Crystal & Symmetry & Functional & Calculated band-gap energy [eV] & experiment \\
\hline
Mn2Pd6Pt & C2/m & r²SCAN & 0.00 & - \\
monoclinic Sr3CuNb2O9 & C2/m & HSE & 3.92 & - \\
Cu2BeSnTe4 & I-4 & HSE & 0.76 & - \\
ScNiRhPd & Pmmm & r²SCAN & 0.00 & - \\
NbF5 & C2/m & HSE & 6.98 & - \\
monoclinic tin thiohypodiphosphate (Sn2P2S6) & Pc & HSE & 2.82 & - \\
tetragonal MgFe(SeO4)2 & I-4m2 & r2SCAN+U & 1.81 & - \\
triclinic C6H13InO3 & P1 & HSE & 5.25 & - \\
hexagonal LuAlCO & P63mc & HSE & 2.30 & - \\
RaPbSi2O6 & Cmcm & HSE & 5.07 & - \\
monoclinic Zn4(P2Se6)3 & C2/m & HSE & 1.74 & - \\
trigonal K2PdC2 & P-3m1 & HSE & 2.27 & optical gap = 2.55 eV (at the absorption edge's inflection point, at an unstated temperature, by diffuse reflectance, on a powder) \\